First-principles data

WSeO$_6$ (space group No. 123) by DFT-PBEsol => V/N 13 Å³/atom
4H-germanium, (0001) biaxial strain, ε = +2% by Tersoff (force field) => V/N 23 Å³/atom; vs expt.: unstrained Ge (Fd-3m): volume = 22.64 Å³/atom (298 K, diffraction)